* Ge2SbAlSe5 (space group P3m1), +0.8% (0001) biaxial strain: HSE06@PBE theoretical lowest direct bandgap 0.812 eV
* Ga4Te2SeS (space group P3m1): PBE+D3(BJ) enthalpy of formation -0.43 eV per atom
* TiSiC2 (space group Cm), -0.8% (001) biaxial strain: r2SCAN meta-GGA theoretical bandgap 1.23 eV
* hcp Sn (space group P63/mmc): WC density of states within about 0.2 eV of the Fermi energy 0.503 states/eV per atom
* Pt3PdGeSi3 (space group Pm), +3% equibiaxial strain in (010), other strain components zero: r2SCAN meta-GGA theoretical bandgap 0.00 eV
* Na4HgP2 (space group R-3m): DFT-LDA harmonic average of the effective mass of holes over crystal directions 0.704 m₀
* In3PAs2 (space group Imm2): r2SCAN meta-GGA theoretical lowest direct bandgap 0.368 eV [experiment: In3PAs2 (alloy, F-43m): band gap = 0.7 eV (0 K, transmission edge and photoluminescence)]
* Pb2HgSe3 (space group P-3m1), at 6 GPa: DFT (PBE) volume per atom 25.4 Å³ per atom
* VWS2Se2, free-standing 2D crystal, uniaxial strain of +1% in the sheet plane, transverse to the shortest primitive vector: DFT (PBEsol) resulting in-plane strain in the transverse direction -0.212 %
* SnPbSi4Ge6 (space group Pm), -4.5% biaxial strain in the (010) plane, other dimensions held: DFT (PBE) density of states within about 0.4 eV of the Fermi energy 0.057 states/eV per atom, elastic strain energy 52.62 meV per atom, average in-plane normal stress (+ tensile, − compressive) -8.192 GPa
* W3MoSe5Te3 (space group Pm): PBE+D3(BJ) minimum first-shell distance around Te 2.700 Å, maximum distance from Te to its first-shell neighbors 2.710 Å
* AgLiO (space group P63/mmc): SCAN enthalpy of formation -0.90 eV per atom